With MACE-MPA-0 (machine-learned potential), we obtain for ordered In$_{0.25}$Ga$_{0.75}$As$_{0.75}$Sb$_{0.25}$ in Cm a formation energy of -0.24 eV/atom.

With revPBE, we obtain for Al$_2$V$_3$TiC$_2$ in P3m1 (remark: doubtful: it includes the strain energy of another functional's geometry) a formation energy of -0.60 eV/atom.

Calculations on a (100)-oriented surface of tantalum diarsenide in C2/m (thickness t = 12.3 Å) with HSE yield a work function of 4.98 eV.

With BLYP, we obtain for a neutral $\mathrm{C_{Ge}}$ center in Si$_4$GeC$_3$ in P-43m (32-site supercell, all Δμ = 0 relative to the elemental phases) (remark: doubtful: it includes the strain energy of another functional's geometry) a formation energy of -4.36 eV.

With GGA-PBEsol, we obtain for a neutral Co vacancy in CoTiF6 in Fm-3m (32-atom cell, from the pure elements) (remark: not the ground state) a formation energy of 2.81 eV.

Calculations on a thin (11-20)-oriented layer of Al$_2$InN$_3$ (thickness ≈ 10 Å, indices referred to the ordered cell, Y substituted for the outermost In) with r²SCAN yield an ionization energy of 4.07 eV.

With r²SCAN, we obtain for Ti3Co2Si3 in Cmcm a volume of 13.4 Å³/atom.

With GGA-PBEsol, we obtain for a neutral Zn vacancy (site 2 of 3) in Cd2Zn3S3Te2 in R3m (30-atom cell) (remark: doubtful) a net spin moment of the cell of 0.472 μB and a largest spin moment on one atom of 0.038 μB.

With GGA-PBE, we obtain for a $\mathrm{Ga_{Si}}$ center (next to 2 As and 2 P) in ordered BeSiAs$_{1.5}$P$_{0.5}$ in Pm (on 1 of 8 sublattice sites) (remark: doubtful: it includes the strain energy of another functional's geometry) a substitution energy of -0.42 eV.

With GGA-PBEsol, we obtain for a (11-20)-oriented surface of wurtzite zinc telluride (thickness t = 6.4 Å) a mean distance to the nearest neighbour of 2.578 Å, a distance between the film's outermost nuclei of 4.612 Å and a shortest distance between two atoms of 2.558 Å.

With PW91, we obtain for the (010) surface of TiSiN2O in Cc (8.7 Å film) an ionization energy of 4.98 eV.

With LDA, we obtain for a neutral $\mathrm{V_{Si}}$ center in alpha-zirconium monosilicide (32-atom host supercell) a density of states within about 0.4 eV of the Fermi level of 0.459 states/eV per atom.

Calculations on C substituting for N in wurtzite InN in P63mc (25% C) with PW91 (remark: doubtful) yield a net spin moment of the cell of 0.311 μB and a largest spin moment on one atom of 0.169 μB.

With LAK, we obtain for a (11-20)-oriented surface of BiLaS$_3$ in P3m1 (thickness t = 4.6 Å) an ionization energy of 5.76 eV.

Calculations on a $\mathrm{F_{O}}$ center (next to 1 W) in ordered W$_{0.5}$Mo$_{0.5}$O$_3$ in P4/nmm (on 1 of 24 sublattice sites) with WC (remark: doubtful: it includes the strain energy of another functional's geometry) yield a substitution energy of -1.38 eV.

Calculations on a neutral $\mathrm{P_{In}}$ center (site 2 of 3) in ordered In$_{0.6}$Al$_{0.4}$P$_{0.6}$As$_{0.4}$ in Cm (30-site supercell, all Δμ = 0 relative to the elemental phases) with r²SCAN yield a formation energy of 2.82 eV.

Calculations on a $\mathrm{Ga_{Sn}}$ center (site 1 of 2) in tin nitride in P31c (on 1 of 12 sublattice sites) with r²SCAN (remark: doubtful: it includes the strain energy of another functional's geometry) yield a substitution energy of 0.47 eV.

Calculations on the (100) surface of MnP-type NiSi in Pnma (5.1 Å film) with GGA-PBE yield a mean distance to the nearest neighbour of 2.280 Å, a distance between the film's outermost nuclei of 4.172 Å and a shortest distance between two atoms of 2.266 Å.

Calculations on Cd substituting for Al (site 3 of 4) in ScGaAl2N4 in Pmm2 (12.5% Cd) with GGA-PBEsol yield a lattice constant a of 4.279 Å, a lattice constant b of 4.291 Å, a lattice constant c of 8.463 Å, a mean distance from the doped site to its 6 nearest neighbours of 2.302 Å and a change in volume per atom of 3.079 %.

Calculations on zircon-type ScPO4 in I41/amd with PET-OMAD-S (machine-learned potential) yield a volume of 10.5 Å³/atom. Experimentally, ScPO4 (I41/amd) has a volume of 10.43 Å³/atom (diffraction).

With r²SCAN, we obtain for ZnMg$_3$Cd$_2$O$_6$ in P1 a mean electron effective mass of 0.28 m_e.

Calculations on a sheet of BAs in Fmm2 (2 layers) with HSE (remark: doubtful: the cell's symmetry or starting geometry may have kept it from a lower structure) yield a calculated band gap of 0.87 eV. Experiment gives bulk BAs (cubic (zinc blende), F-43m) a band gap of 1.82 eV (single crystal, 300 K, UV-visible absorption).

With GGA-PBE, we obtain for a (010)-oriented surface of Zn$_2$NbZr in Amm2 (thickness t = 7.9 Å) a surface energy of 1.60 J/m2.

Calculations on ordered InSb$_{0.75}$P$_{0.25}$ in P-43m with LDA yield a bulk modulus of 51 GPa.

Calculations on a sheet of AlBN2 with MS2 yield an electron affinity of 1.78 eV.

With PBE+D3(BJ), we obtain for a neutral Bi vacancy in BiTaS4 in Cm (36-atom cell) a density of states within about 0.4 eV of the Fermi level of 0.305 states/eV per atom.

Calculations on the (001) surface of rutile VO2 in P42/mnm (4.2 Å film) with vdW-DF-cx yield a density of states within about 0.2 eV of the Fermi level of 0.357 states/eV per atom, a spin polarisation near the Fermi level of 98.58 % and a largest spin moment on one atom of 0.738 μB.

With GGA-PBEsol, we obtain for a $\mathrm{As_{P}}$ center in MoNbTaP$_3$ in R3 (on 1 of 12 sublattice sites) a density of states within about 0.4 eV of the Fermi level of 0.378 states/eV per atom.

With rSCAN, we obtain for TiHf$_2$S$_6$ in C2/m a mean electron effective mass of 0.74 m_e.

Calculations on a neutral $\mathrm{V_{In}}$ center (4-fold site) in In$_2$CS in P3m1 (36-atom host supercell) with r²SCAN (remark: doubtful: the moment doesn't fit the electron count, so bands are partly filled on this k-mesh) yield a calculated widest gap near the Fermi level of 0.294 eV and a calculated gap between filled and empty levels of 0.000 eV.

Calculations on Cs2Rb2WSeO6 in P3 with PET-OMat-S+D3(BJ) (machine-learned potential) yield a volume of 25.0 Å³/atom.

With GGA-PBEsol, we obtain for a neutral Sc interstitial in ScAgGe in P31m (27-atom cell, from the pure elements) (remark: doubtful: a label or description may not fit the structure that was computed) a formation energy of 3.21 eV.